Computed values

Formula  Symmetry  System  Functional  Remark  Result  experimental value
ordered Zn₂Ge₀.₅Si₀.₅O₄  I4̄  +2% uniaxial strain parallel to [110]  DFT (PBE)  -  lattice parameter c 6.548 Å; density 4.752 g cm⁻³; ⟨d_NN⟩ 1.795 Å; minimum first-shell coordination distance d_min of Ge 1.778 Å; longest Ge bond length in the first coordination shell 1.780 Å; mean strain normal to the load axis -0.693 %  -
MnRhNiSi  F4̄3m  -  RPBE  without LO-TO splitting  highest optical phonon frequency at Γ 258 cm⁻¹  -
pentatungsten trisilicide  I4/mcm  -  DFT (PBEsol)  -  mean density of states in a window of roughly ±0.4 eV centred on E_F 0.557 states/eV per atom  -
ordered In₀.₅Al₀.₅P₀.₅As₀.₅  P3m1  -  hybrid DFT (HSE06)  -  calculated lowest direct band-gap energy E_dir 1.536 eV  -
ordered KTa₀.₅Nb₀.₅O₃  Amm2  -  DFT (r2SCAN)  -  E_f -2.9 eV/atom  -
M'-type yttrium orthotantalate  -  -  r2SCAN+D3(BJ)-ATM  -  atomic volume 12 Å3/atom  volume = 12.25 Å³/atom (diffraction)
ordered In₀.₅Al₀.₅N  P3m1  -  HSE06@PBE  -  calculated lowest direct band-gap energy E_dir 2.052 eV  In0.5Al0.5N (alloy, wurtzite, P63mc): optical gap = 2.56 eV (film, sputtered on sapphire, degenerate n-type 10^20-10^21 cm-3, Burstein-Moss shifted)
ordered W₀.₅Mo₀.₅TaS₄  P3m1  P = 2 GPa  PBE+D3(BJ)  -  calculated band-gap energy 0.0 eV  -
cadmium dichloride  R3̄m  -  DFT-LDA  -  elastic stiffness c33 24.47 GPa; elastic stiffness c44 6.69 GPa; Hill-averaged Poisson ratio 0.297  -
Hf₂WTiO₈  Pm  -  DFT-LDA  -  mean density of states in a window of roughly ±0.4 eV centred on E_F 0.387 states/eV per atom; largest local spin magnetic moment μ_spin 0.028 μB  -
GaAl₂AsSb₂  P3m1  -2.25% biaxial strain in (0001), no Poisson relaxation  B3PW91  -  calculated lowest direct band-gap energy E_dir 1.244 eV  -
Mg₂SnTiO₆  Pmm2  -  HSEsol  -  calculated lowest direct band-gap energy E_dir 3.804 eV  -
elemental iron  Fm3̄m  -  DFT (PBE)  doubtful  atomic volume 10 Å3/atom  volume = 11.58 Å³/atom (diffraction)
CaYb  Pmmn  -1.5% uniaxial strain parallel to [100]  DFT (PBEsol)  -  mean density of states in a window of roughly ±0.2 eV centred on E_F 1.037 states/eV per atom; ΔE vs. the undeformed cell 0.560 meV/atom; uniaxial stress (tension positive) -0.367 GPa  -
NaLiMo2O4  C2/m  +0.8% biaxial strain in the (100) plane  DFT (PBE)  -  calculated band-gap energy 0.0 eV  -
GaBP2  R3m  -  DFT (PBEsol)  -  CBM effective mass 0.31 m₀  -
hexagonal La2O3  P-3m1  -1.5% biaxial strain in the (11-20) plane  DFT (r2SCAN)  -  CBM effective mass 1.25 m₀  -
YZnSn  Imma  on the lattice of YZnPb  RPBE  -  mean density of states in a window of roughly ±0.2 eV centred on E_F 0.718 states/eV per atom  -
ordered In₀.₇₅Al₀.₂₅N  Pmm2  -  DFT (PBE)  -  density 6.093 g cm⁻³; ⟨d_NN⟩ 2.044 Å; cell parameter a 3.437 Å; b 6.941 Å; lattice parameter c 4.884 Å; avg. NN distance at the N site (4 neighbors) 2.120 Å  -
Sr₃ZrOsO₇  I4mm  -  SevenNet-0 (machine-learned potential)  -  elastic stiffness c44 47.96 GPa; Hill-averaged Poisson ratio 0.315; polycrystalline longitudinal elastic wave velocity v_l 5.749 km s⁻¹; speed of sound (shear waves, polycrystal) 2.991 km s⁻¹; elastic Debye temperature θ_D 406.9 K  -
MgZnSnO₄  Imma  under biaxial strain of +1.6% in the (001) plane  DFT (PBEsol)  -  longest Zn bond length in the first coordination shell 2.117 Å; (001) out-of-plane strain -2.300 %  -
rutile tin(IV) oxide  P4₂/mnm  initial structure: rutile  DFT (PBEsol)  -  G_Hill 88.84 GPa; Hill-averaged Young's modulus 231.8 GPa; elastic stiffness c11 235.8 GPa; elastic stiffness c12 167.9 GPa; elastic stiffness c13 150.0 GPa; elastic stiffness c33 415.6 GPa  shear modulus = 101.7 GPa, Young's modulus = 263 GPa (298 K), C11 = 261.7 GPa (cassiterite (rutile structure), 298 K), C12 = 177.2 GPa (single crystal), C13 = 155.5 GPa (cassiterite (rutile structure), 298 K), C33 = 449.6 GPa (single crystal)
ordered Ga₀.₁₂₅Al₀.₈₇₅  R3̄m  -  DFT (r2SCAN)  doubtful: it includes the strain energy of another functional's geometry  E_f 0.0 eV/atom  -
Cd₂SnSe₂Te  P3m1  P = 1.5 GPa  PET-OMat-S (machine-learned potential)  -  atomic volume 26 Å3/atom  -